Computed values

formula, theory, atomic volume [A^3/atom], expt.
B2 AuLi, BLYP, 16.5, -
gamma-iron, PET-OMat-S (machine-learned potential), 10.3, volume = 11.58 Å³/atom (diffraction)